According to PBE, InAl2N3 in P-3m1 has a mean electron effective mass of 0.36 m_e. At the PBEsol level, cubic CaCsCl3 shows a volume of 30.6 Å³/atom. At the HSE03 level, B2PN in P-4m2 shows a calculated band gap of 1.06 eV. At the LDA level, rock-salt YAs shows a density of states within about 0.4 eV of the Fermi level of 0.125 states/eV per atom. According to r2SCAN, W2Ta in I4/mmm (remark: doubtful: it includes the strain energy of another functional's geometry) has a formation energy of -0.11 eV/atom. At the WC level, hexagonal Li3P in P63/mmc (+1% biaxial strain in the (11-20) plane) shows a mean electron effective mass of 0.29 m_e. In experiments on Ca3NSb (Pm-3m), the volume is 22.87 Å³/atom (diffraction). At the PBE level, cubic antiperovskite Ca3NSb shows a volume of 23.1 Å³/atom. Experiment gives PbTe (Fm-3m) a smallest direct gap of 0.32 eV (rocksalt, 300 K, direct). At the r2SCAN level, rock-salt PbTe in Fm-3m shows a calculated smallest direct gap of 1.092 eV. According to PET-OMAD-S (machine-learned potential), AgIr3 in P4/mmm (remark: without LO-TO splitting) has a highest zone-center phonon frequency of 214 cm-1. In the lab, K2Se (Fm-3m) at ambient pressure shows a volume of 37.69 Å³/atom (diffraction). According to PET-OMat-S (machine-learned potential), antifluorite K2Se in Fm-3m (under an applied pressure of 3 GPa) has a volume of 33.8 Å³/atom. According to PBEsol, B3PAsSb in Imm2 has a longitudinal speed of sound in a polycrystal of 7.564 km/s, a transverse speed of sound in a polycrystal of 4.789 km/s and an elastic Debye temperature of 647.3 K. At the PBEsol level, InAl2BN4 in P-42m (+2% uniaxial strain along [001]) shows a mean electron effective mass of 0.27 m_e.